DFT results

| compound | symmetry | case | experiment | theory | calculated bandgap [eV] |
|---|---|---|---|---|---|
| Ni2In-type Co2Ge | - | - | band gap 0 eV (hexagonal, metallic, no gap) | PBEsol | 0.00 |
| tetragonal NaAgZnSnS4 | I-4 | +3% (100) biaxial strain, out-of-plane dimension fixed | - | HSE06 | 1.94 |
| pyrite-type PtN2 | - | ε_biax = +1.6% in the (001) plane | - | TASK | 1.51 |
| orthorhombic HfO2 | Pbcn | +0.75% uniaxial deformation along [001] | unstrained HfO2 (monoclinic, P21/c): band gap 6.0 eV (approximate) | HSE06 | 6.35 |
| cubic GaBi | Pm-3m | - | - | HSE06 | 0.00 |
| Y4Au3Sb | I4/mmm | on the lattice of Ca4Au3Sb | - | BEEF-vdW | 0.00 |
| Zr5WZn2 | I4/mmm | - | - | HSE06 | 0.00 |
| wolframite-type NiMoO4 | P2/c | at 10 GPa | NiMoO4 (P2/c) at ambient pressure: band gap 1.7 eV (polycrystal, 295 K, optical reflectance edge) | HSE06 | 2.86 |
| LiCuGa2Te4 | I-42m | - | - | PBEsol | 0.19 |
| orthorhombic NiPt3Se4 | Fmmm | same cell size and shape as NiPt3S4 | - | AM05 | 0.00 |
| orthorhombic Be2HgSSe2 | Cmc21 | - | - | r2SCAN50 | 5.43 |
| γ-TaNO | - | ε_biax = -1.6% in the (100) plane | unstrained TaNO (C2/m): optical gap 2.15 eV (roughly, at an unstated temperature) | WC | 2.22 |